Computed values

We ran hybrid DFT (HSE06) on In5Ta5O4(CN2)F20 (P4mm) and found that its static permittivity is 18.1.
When La2BeO4 (lanthanum beryllium oxide) (P21/c, #14) is calculated with HSEsol, the static permittivity is 26.4.
When RbNbO3 (Cc) is calculated with DFT (r2SCAN), the static permittivity is 50.7. Experimentally, RbNbO3 (Amm2) has a static permittivity of 76 (powder, 200 K, dielectric measurement).
We ran DFT (r2SCAN) on KInW2O8 (potassium indium tungsten oxide) (P-3m1, #164) and found that its static permittivity is 6.2.
We ran DFT (r2SCAN) on Na6Be3(BO3)4 (R3c, #161) and found that its static permittivity is 5.6.
We ran r2SCAN+rVV10 on Rb2As3 (rubidium arsenide) (Fmmm, #69) and found that its static permittivity is 7.7.
When CaCrP2O7 (P21/c, #14) is calculated with PBEsol+U, the static permittivity is 8.1.
When Al2GeTe (I-42d, #122) is calculated with r2SCANh, the static permittivity is 11.9.
We ran DFT (r2SCAN) on SiO2 (Pm, #6) and found that its static permittivity is 3.8. As measured, SiO2 (amorphous, fused quartz) has a static permittivity of 3.9 (at 1 MHz).
When TiSnO3 (titanium tin oxide) (R3m, #160) is calculated with r2SCANh, the static permittivity is 59.5.
When WO3 (P63/m) is calculated with r2SCAN+U, the static permittivity is 9.1. As measured, WO3 (P21/c) has a static permittivity of 300.
When Na3Li3Lu4O9 (P2/m) is calculated with hybrid DFT (HSE06), the static permittivity is 13.2.
We ran PBEsol+U on CrNbO4 (chromium niobium oxide) (C2/m, #12) and found that its static permittivity is 13.9. When CrNbO4 (P42/mnm) is measured, the static permittivity is 22 (ceramic, at 4 GHz).
When LuCdF5 (lutetium cadmium fluoride) (P21/c, #14) is calculated with PBE0, the static permittivity is 11.6.
When AgAuGa2S4 (silver gold gallium sulfide) (Pbam, #55) is calculated with r2SCANh, the static permittivity is 8.5.
When GaGeSi3As (P212121, #19) is calculated with r2SCANh, the static permittivity is 11.6.
We ran hybrid DFT (HSE06) on Ge2B2As4O13 (Pba2, #32) and found that its static permittivity is 4.5.
When SrHgSiS4 (Pnn2, #34) is calculated with r2SCAN+rVV10, the static permittivity is 14.4.
When ordered Rb0.75K0.25BaTiNbO6 (R3m, #160) is calculated with DFT (r2SCAN), the static permittivity is 33.3.
When AlRe3O12 (aluminum rhenium oxide) (R3, #146) is calculated with r2SCANh, the static permittivity is 4.1.
When Cs2Al2GeTeO9 (P21/m, #11) is calculated with hybrid DFT (HSE06), the static permittivity is 7.3.
When Zn2SiO4 (Pmn21, #31) is calculated with DFT (r2SCAN), the static permittivity is 6.3. Experiment gives Zn2SiO4 (willemite, R-3) a static permittivity of 6.6 (ceramic, microwave frequency).
When ZnTi3O7 (zinc titanium oxide) (R3, #146) is calculated with r2SCANh, the static permittivity is 37.1.
When SrWON2 (Pna21, #33) is calculated with r2SCANh, the static permittivity is 29.1.
When TaO2Br (P4/mmm, #123) is calculated with DFT (r2SCAN), the static permittivity is 33.2.
When Zn2Sn3O8 (zinc tin oxide) (C2/m, #12) is calculated with r2SCANh, the static permittivity is 9.4.
We ran r2SCAN+rVV10 on Ag2ZnSnTeS3 (Cm) and found that its static permittivity is 10.9.
We ran DFT (r2SCAN) on KTlRe2O8 (potassium thallium rhenium oxide) (Pmn21, #31) and found that its static permittivity is 9.0.
We ran hybrid DFT (HSE06) on ordered Zr0.25Ti0.75O2 (P2/c, #13) and found that its static permittivity is 47.9.
When LiGaTi2O6 (lithium gallium titanium oxide) (Cm, #8) is calculated with DFT (PBEsol), the static permittivity is 27.6.
When NdGdO3 (Pna21) is calculated with r2SCAN, with HSE06's ε∞, the static permittivity is 22.4.
We ran r2SCAN+U, with HSE06's ε∞ on Gd2CuTiO6 (P21/c) and found that its static permittivity is 29.2.